{"formula": "Mg2GeO4", "sg": "P-3m1", "case": "on the lattice of Mg2SiO4", "experiment": "unstrained Mg2GeO4 (Fd-3m): refractive index 1.769 (powder, at 589 nm, grain immersion in white light)", "xc": "r2SCAN+D3(BJ)-ATM", "mean electronic relative permittivity": 2.967, "long-wavelength refractive index (mean over directions)": 1.723, "birefringence (extraordinary less ordinary index)": 0.048}
{"formula": "Zn7Se2S4Te", "sg": "Cm", "xc": "PET-OMAD-S (machine-learned potential)", "energy of formation [eV/atom]": -0.70}
{"formula": "B3N2P", "sg": "Imm2", "case": "-1.5% biaxial strain in the (100) plane", "xc": "DFT (r2SCAN)", "lattice constant a [Å]": 2.800, "lattice constant b [Å]": 8.296, "lattice constant c [Å]": 3.888, "density [g/cm³]": 3.362, "mean distance to the nearest neighbour [Å]": 1.623, "shortest distance from B to its first shell of neighbours [Å]": 1.574}
{"formula": "LiScCuAl", "sg": "F-43m", "xc": "MACE-MPA-0 (machine-learned potential)", "bulk modulus [GPa]": 74}
{"formula": "TaRuIrAl", "sg": "Pmmm", "xc": "SevenNet-l3i5 (machine-learned potential)", "bulk modulus [GPa]": 254}
{"formula": "Na2YLiI5Br", "sg": "P1", "xc": "r2SCAN+D3(BJ)-ATM", "remark": "doubtful", "hole mass (harmonic mean over directions) [m_e]": 0.958}
{"formula": "ordered MgSe0.5Te0.5", "sg": "P3m1", "case": "-1.5% equibiaxial strain in (0001)", "xc": "CHGNet 0.3.0 (machine-learned potential)", "volume [Å³/atom]": 30.2}
{"formula": "HfMnCoGe", "sg": "F-43m", "xc": "DFT-PBEsol", "shear modulus (Hill average) [GPa]": 96.81, "Young's modulus (Hill average) [GPa]": 251.4, "elastic constant C11 [GPa]": 346.7, "elastic constant C12 [GPa]": 138.5, "elastic constant C44 [GPa]": 92.22, "Poisson's ratio (Hill average)": 0.298}
{"formula": "TiNbFe", "sg": "Imma", "xc": "HISS", "density of states within about 0.2 eV of the Fermi level [states/eV per atom]": 0.596}
{"formula": "PbSi6C2Ge5", "sg": "R3m", "xc": "DFT (r2SCAN)", "energy of formation [eV/atom]": 0.32}
{"formula": "ZrTi2Ag3Zn3In3", "sg": "Cmm2", "xc": "MACE-MPA-0 (machine-learned potential)", "energy of formation [eV/atom]": -0.12}
{"formula": "Ti2TaGeSi5", "sg": "C2", "xc": "DFT (r2SCAN)", "mean distance from the Ta site to its 10 nearest neighbours [Å]": 2.704}
{"formula": "BiSb3Se2Te4", "sg": "R3m", "xc": "mBEEF", "calculated smallest direct gap [eV]": 0.215}
{"formula": "ZnHfN2", "sg": "I41/amd", "xc": "AM05", "mean electron mass [m_e]": 0.38}
{"formula": "NaInBr4", "sg": "I-4", "xc": "DFT (LDA)", "energy of formation [eV/atom]": -1.29}
{"formula": "ScN", "sg": "P42/mnm", "experiment": "ScN (Fm-3m): refractive index 2.46", "xc": "HSE06+BSE", "refractive index at 589 nm with excitons": 2.592}